Computed values

ScFeCl6, 2D slab
functional: HSE
net moment: 0.6 μB/atom

cinnabar (HgS) (space group P3221), -1% biaxial strain in the (0001) plane
functional: revPBE+D3(BJ)
volume: 23 Å³/atom
observed: unstrained HgS (P3221): volume = 23.55 Å³/atom (diffraction)

RuNi2Si6 (space group P-3m1, #164)
functional: LAK
energy of formation: -0.2 eV/atom

GaAl2As3 (space group P3m1, #156), (0001)-plane biaxial strain: +1.2%
functional: GFN1-xTB (tight binding)
remark: without LO-TO splitting
top optical phonon: 345 cm-1